1. insoluble anhydrite (calcium sulfate), uniaxially strained by +0.8% along [100]: r²SCAN volume 12.8 Å³/atom [observed: unstrained CaSO4 (Cmcm): volume 12.73 Å³/atom (diffraction)]
2. BaTaO3 (Pm-3m, No. 221): PBE volume 14.0 Å³/atom